First-principles data

As measured, NiSi (Pnma) has a volume of 12.10 Å³/atom (diffraction). When B20 NiSi (P213) is calculated with AM05, the mean atomic volume is 11.1 A^3/atom. When NiCu₃In₂ (P-3m1) (-1.2% biaxial strain in the (10-10) plane) is calculated with DFT (PBEsol), the mean atomic volume is 14.1 A^3/atom. We ran MACE-MPA-0 (machine-learned potential) on CrSnS₂ (R-3m) (remark: not the ground state) and found that its mean atomic volume is 22.0 A^3/atom. When MgLaCu₂ (Fm-3m) is calculated with r2SCAN meta-GGA, the mean atomic volume is 20.3 A^3/atom. We ran DFT (PBEsol) on Ti5Si (R32) and found that its mean atomic volume is 15.7 A^3/atom. When TiRh2Al3 (P4/mmm) (-0.75% biaxial strain in the (001) plane) is calculated with MS-PBEl, the mean atomic volume is 14.3 A^3/atom. We ran r2SCAN+rVV10 on ZrW₂S₂Se₄ (P-3m1) and found that its mean atomic volume is 21.1 A^3/atom. We ran DFT (PBEsol) on BaBe2P2 (I4/mmm) and found that its mean atomic volume is 17.4 A^3/atom. When GaAl2As3 (P3m1) (+2.4% biaxial strain in the (11-20) plane) is calculated with DFT (PBEsol), the mean atomic volume is 23.8 A^3/atom. When Sn₂BiSbSe₅ (R3m) is calculated with vdW-DF-cx, the mean atomic volume is 27.6 A^3/atom. We ran r2SCAN+D3(BJ)-ATM on Na₂YBiO₄ (P2/m) (at 2.5 GPa) and found that its mean atomic volume is 13.8 A^3/atom. We ran HSE06 hybrid DFT on ordered In₀.₆Ga₀.₄P₀.₆Sb₀.₄ (R3m) and found that its mean atomic volume is 27.0 A^3/atom. When ordered Cd₀.₅Hg₀.₂₅Zn₀.₂₅S (R3m) (+3% uniaxial strain along [1-100]) is calculated with PET-OMat-S (machine-learned potential), the mean atomic volume is 25.1 A^3/atom. When TiTaNb₂ (Pmmm) is calculated with DFT (PBEsol), the mean atomic volume is 17.2 A^3/atom. When YAlN₂ (P3m1) (-3% uniaxial strain along [1-100]) is calculated with DFT (PBEsol), the mean atomic volume is 13.9 A^3/atom. When TiGeAs (P4/nmm) is calculated with r2SCAN meta-GGA, the mean atomic volume is 16.6 A^3/atom.